Simulation summary

In experiments on VP0.5O2.5 (alloy, C2/c), the saturation moment per atom is 0.0775 μB (2 K, magnetisation). DFT (r2SCAN) predicts that O5 P1 V2 (C2/c, #15) has a net spin moment of 0.62 μ_B/atom.
DFT (PBEsol) gives TaCo intermetallic (Pm-3m, #221) (remark: not the ground state) a density of 14.22 g/cm^3, an average nearest-neighbor distance ⟨d<sub>NN</sub>⟩ of 2.630 Å, a length of lattice vector a of 3.037 Å and a ⟨d⟩ from the Ta site to its 8 NNs of 2.630 Å.
HSE06@PBE gives the barium strontium palladium oxide BaSrPdO<sub>3</sub> (Imm2, #44) (at 3 gigapascals) a calculated E<sub>g</sub>^dir of 2.462 eV.
DFT (PBEsol) predicts that SnGeSi2O8 (Imm2) has a heat of formation of -2.20 eV/atom.